First-principles data

- monoclinic Ba4InNbO8 in C2/m, at 3 GPa: WC calculated band gap 2.45 eV
- rhombohedral InGa3O6 in R3: DFT (PBE) calculated band gap 2.18 eV; vs experiment: In0.5Ga1.5O3 (alloy, monoclinic beta-Ga2O3 type (dominant), C2/m): band gap 4.55 eV (film)
- cubic Sc3SnC in Pm-3m: r2SCAN meta-GGA calculated band gap 0.00 eV
- orthorhombic AlGaPAs in Pmc2_1: HSE06@PBE calculated band gap 1.80 eV
- wurtzite AlP in P63mc: HSE06 hybrid DFT calculated band gap 2.87 eV; vs experiment: AlP (phase not stated): band gap 2.5 eV (at 0 or 4 K)
- monoclinic Sn2Ge3Te5 in Cm: TASK calculated band gap 0.60 eV
- hexagonal WMoTe4 in P-6m2: TPSS calculated band gap 0.61 eV
- rhombohedral InGaSe2 in R3m: r2SCAN+D3(BJ) calculated band gap 0.75 eV
- tetragonal Li2Ge5 in P4/mbm: r2SCAN meta-GGA calculated band gap 0.00 eV
- monoclinic PbSi5N8 in Pm: GFN1-xTB (tight binding) calculated band gap 2.10 eV
- Sn3Si2Ge5 in R3m, +1.6% uniaxial strain along [0001], other dimensions held: DFT (PBE) calculated band gap 0.00 eV
- monoclinic AgH4AsO4 in P2/m: vdW-DF2 calculated band gap 0.97 eV